First-principles data

crystal  symmetry  system  experimental value  theory  mean atomic volume [Å3/atom]
ZnO  F-43m  -  ZnO (P63mc): volume 11.90 Å³/atom (293 K, diffraction)  MACE-MPA-0 (machine-learned potential)  12
IrPdCuGa  F-43m  at 10 GPa  -  HSE06  13